With MACE-MPA-0 (machine-learned potential), we obtain for rhombohedral AlGaScInO<sub>6</sub> (R3) (-0.75% uniaxial strain along [0001]) a volume per atom of 10.8 A^3/atom.

Calculations on Sn4PtSe10 (P-3m1) (+2% uniaxial strain along [11-20]) with rev-vdW-DF2 yield a volume per atom of 25.0 A^3/atom.

With PET-OMAD-S (machine-learned potential), we obtain for tetragonal Co<sub>9</sub>NbTaTi (P4mm) (+1.6% biaxial strain in the (001) plane) a volume per atom of 11.5 A^3/atom.

Calculations on Sr2ZrSnS6 (P-3m1) with DFT (PBE) yield a volume per atom of 25.2 A^3/atom.

Calculations on multilayer Ti<sub>3</sub>C<sub>2</sub> MXene with DFT (r2SCAN) yield a volume per atom of 12.3 A^3/atom.

With rSCAN, we obtain for Ac (Fm-3m) a volume per atom of 46.3 A^3/atom.

Measurements on SnSe (Fm-3m) find a volume of 27.27 Å³/atom (diffraction). With DFT-LDA, we obtain for rock-salt tin selenide (Fm-3m) a volume per atom of 25.5 A^3/atom.

When HfO2 (Fm-3m) is measured, the volume is 11.15 Å³/atom (diffraction). With DFT-LDA, we obtain for cubic HfO2 (Fm-3m) a volume per atom of 10.4 A^3/atom.